Within DFT (LDA), cubic BAs is found to have a volume of 13 Å³ per atom. Measurements on it find a volume of 13.63 Å³/atom (diffraction).

Within PET-OMat-S (machine-learned potential), ZrTi2PtSi4 in Pm, #6 (uniaxial [010] strain of +1.5%) is found to have a volume of 16 Å³ per atom.

Within DFT-PBEsol, alpha-quartz GeO2 in P3221 (at 3 GPa) is found to have a lowest optical phonon at the zone centre (negative if imaginary) of 125.6 cm⁻¹.

Ba2TiSnO6 in P4/mmm, #123 (uniaxial [001] strain of +2.4%) was studied in DFT-PBE, where its calculated band gap equals 1.6 eV.

ZrTi4Nb3N8 in R3m, #160 (at 10 GPa) was studied in DFT (LDA), where its volume equals 10 Å³ per atom.

Within HSE06@PBE, In2GeSiO7 in Cm, #8 (uniaxial [100] strain of -3%) is found to have a calculated smallest direct gap of 4.414 eV.

Within EAM (force field), Ag3Cu3Al2 in R-3m, #166 is found to have an elastic constant C11 of 120.8 GPa, an elastic constant C12 of 76.78 GPa, an elastic constant C13 of 60.17 GPa, an elastic constant C33 of 153.7 GPa and an elastic constant C44 of 6.31 GPa.

LaYAl2O6 in I-42m, #121 (+1.6% axial strain along [100] at fixed cross-section) was studied in DFT-PBEsol, where its mean distance to the nearest neighbour equals 1.998 Å, its shortest distance from Y to its first shell of neighbours equals 2.334 Å and its longest distance from Y to its first shell of neighbours equals 2.671 Å.

D019 YAl3 in P63/mmc (-3.6% biaxial strain in the (0001) plane) was studied in PET-OMAD-S (machine-learned potential), where its energy relative to the unstrained cell equals 18.69 meV/atom and its mean in-plane stress, positive in tension equals -4.499 GPa.

Within DFT-PBE, HfGe2SiO8 in Cmmm, #65 (+3.6% axial strain along [010] at fixed cross-section) is found to have a hole mass (harmonic mean over directions) of 1.941 m_e.

Within GW (G0W0 from PBE), KH in Fm-3m is found to have a calculated band gap of 6.1 eV.

InGaAsSb in Pmm2, #25 was studied in DFT-PBEsol, where its volume equals 28 Å³ per atom.

Within PET-OMat-S+D3(BJ) (machine-learned potential), wurtzite ZnSe in P63mc, #186 ((0001) biaxial strain, ε = -0.75%) is found to have an energy relative to the unstrained cell of 1.034 meV/atom and a mean in-plane stress, positive in tension of -0.994 GPa.

cubic PbTiO3 in Pm-3m (started as Pmmm) was studied in PBE0, where its calculated smallest direct gap equals 3.471 eV.

Within PET-OMat-S+D3(BJ) (machine-learned potential), Ga2Al5As7 in C2, #5 ((100) biaxial strain, ε = -3%) is found to have an energy relative to the unstrained cell of 15.47 meV/atom and a mean in-plane stress, positive in tension of -3.750 GPa.

Na4PNF2 in P3m1, #156 was studied in DFT-PBE, where its volume equals 17 Å³ per atom.